Simulation summary

rocksalt indium antimonide (space group Fm-3m, No. 225) by PBE → volume 28.9 Å³ per atom; vs experiment: InSb (F-43m): volume 34.12 Å³/atom (diffraction)
Zn5HgS6 (space group P3m1) by PBEsol → volume 20.1 Å³ per atom
In2GaAs3 (space group I-4m2) by r²SCAN → calculated smallest direct gap 0.410 eV
AlGaIn2Sb4 (space group R3m, No. 160) by MACE-MPA-0 (machine-learned potential) → volume 32.9 Å³ per atom
ReTa (space group P4/nmm, No. 129) by PBEsol (remark: doubtful: it includes the strain energy of another functional's geometry) → formation energy -0.14 eV per atom
NaCl-type potassium iodide by r²SCAN+D3(BJ) → hole mass (harmonic mean over directions) 1.054 m_e
MoWN2 (space group Pmm2, No. 25) by LDA (remark: doubtful: it includes the strain energy of another functional's geometry) → formation energy -0.63 eV per atom
beta-tin nitride by PET-MAD-S 1.6 (machine-learned potential) → lowest optical phonon at the zone centre (negative if imaginary) 41.95 cm⁻¹
Ga2Y (space group P6/mmm, No. 191) by r²SCAN → density of states within about 0.2 eV of the Fermi level 0.357 states/eV per atom, mean Fermi velocity 6.938 10⁵ m/s, shear modulus (Hill average) 63.54 GPa, Young's modulus (Hill average) 151.5 GPa, elastic constant C11 200.9 GPa, elastic constant C12 56.47 GPa
InGaSSe, sheet, +2.4% uniaxial strain in its plane, at right angles to a shortest lattice vector by HSE06@PBE (remark: doubtful) → electron affinity 4.58 eV
InGaN2 (space group P4/mmm, No. 123) by PET-OMat-S (machine-learned potential) → elastic constant C44 142.6 GPa
Pt2CoFe2 (space group I4mm, No. 107) by r²SCAN → volume 13.3 Å³ per atom
Zn2SnCuO4 (space group C2/m, No. 12) by PBE → density of states within about 0.2 eV of the Fermi level 0.211 states/eV per atom
boron nitride (space group F-43m, No. 216), biaxial ε∥ = +3%, (111) plane by PBE → energy relative to the unstrained cell 31.50 meV/atom, mean in-plane stress, positive in tension 26.84 GPa
rocksalt hafnium nitride, under 6 GPa pressure by PBEsol (remark: without LO-TO splitting) → highest zone-center phonon 523 cm⁻¹
TiZrSn2O6 (space group P4mm, No. 99) by PBEsol → lowest optical phonon at the zone centre (negative if imaginary) -66.65 cm⁻¹, mean electronic relative permittivity 6.988, long-wavelength refractive index (mean over directions) 2.643